Calculated properties

crystal, space group, case, theory, remark, result, experiment
YHf2Rh3, P4/mmm, "point defect V_{Rh}^{×} (13-fold site), 24 atoms/cell", DFT (r2SCAN), -, mean radial displacement of the defect's first coordination shell (positive outward) -0.010 angstrom; greatest distance moved by any host atom 0.097 angstrom, -
V8Ga2C3N3, P-3m1, "point defect B_{C} (site 1 of 2), doped with 16.7% boron", AM05, -, density of states N(E) averaged over approximately EF ± 0.4 eV 0.613 states/eV per atom, -
ScCoZn, P31m, "point defect Ir_{Co} (next to 6 Sc and 3 Zn), 1/9 substitution", TM, -, density of states N(E) averaged over approximately EF ± 0.4 eV 0.753 states/eV per atom, -
B2 ScIr, Pm-3m, "point defect Sc_{Ir}^{×}, supercell size: 32 atoms, chemical potential limit: Ir-rich", hybrid DFT (HSE06), doubtful: it includes the strain energy of another functional's geometry, defect formation energy 5.2 eV, -
Mg4Nb4Fe3RuNi4, P-43m, -, DFT (r2SCAN), -, density 7.276 g/cm³; average nearest-neighbor distance 2.604 angstrom; unit-cell edge length a 6.054 angstrom; Ru–neighbour distance averaged over the 8 closest atoms 2.649 angstrom; Fe–neighbour distance averaged over the 8 closest atoms 2.612 angstrom, -
SnS2 (tin disulfide), -, 2D sheet, DFT (r2SCAN), -, calculated widest band gap in the vicinity of the Fermi level 1.972 eV; calculated HOMO-LUMO energy gap ΔEHL 1.972 eV, -
Hf2CrSi2, P4/mbm, -, DFT-PBEsol, -, unit-cell edge length a 6.416 angstrom; c 3.802 angstrom; density 9.869 g/cm³; average nearest-neighbor distance 2.497 angstrom; min. internuclear distance 2.397 angstrom, -
BaMgCuSe3, Cmcm, "point defect S_{Se} (4-fold site), 1/18 substitution", DFT (r2SCAN), -, unit-cell edge length a 4.104 angstrom; lattice constant b 13.52 angstrom; c 10.39 angstrom; average of the 4 shortest interatomic distances from the doping site 2.459 angstrom; per-atom volume change ΔV/V0 -0.857 %, -
PtSSe, -, 2D sheet, r²SCAN+SOC, doubtful, IP 6.5 eV, -
Sr4Mg3Al, P4/mmm, "point defect V_{Mg}^{×} (14-fold site), 32 atoms/cell", DFT (r2SCAN), -, mean radial displacement of the defect's first coordination shell (positive outward) 0.003 angstrom; greatest distance moved by any host atom 0.181 angstrom, -
SnPtS2Se2, Cm, "sheet, 1 layer", HISS, -, calculated band gap 2.0 eV, -
beta-HgS, F-43m, -, M06-2X, -, calculated widest band gap in the vicinity of the Fermi level 2.710 eV; calculated HOMO-LUMO energy gap ΔEHL 2.710 eV, "HgS (F-43m): optical gap 0.54 eV (film, absorption edge from transmission and reflection)"
Ba3AlN3, P63/m, "point defect Al_{i}^{×}, 42 atoms/cell", DD-r²SCANH, -, calculated widest band gap in the vicinity of the Fermi level 0.894 eV; calculated HOMO-LUMO energy gap ΔEHL 0.894 eV; net spin magnetization integrated over the cell 1 Bohr magnetons; largest atomic spin magnetic moment 0.093 Bohr magnetons, -
Ga2AlAs2Sb, Pm, "point defect V_{As}^{×} (site 2 of 4), 24 atoms/cell", DFT (r2SCAN), "doubtful: the moment doesn't fit the electron count, so bands are partly filled on this k-mesh", calculated HOMO-LUMO energy gap ΔEHL 0.000 eV, -
half-Heusler lithium zinc arsenide(110) slab, F-43m, 12.5 Å slab, hybrid DFT (HSE06), -, IP 4.4 eV, -
ZrS, P4/nmm, "N substituting for S, 1 in 16", DFT-PBEsol, -, density of states N(E) averaged over approximately EF ± 0.4 eV 0.518 states/eV per atom, -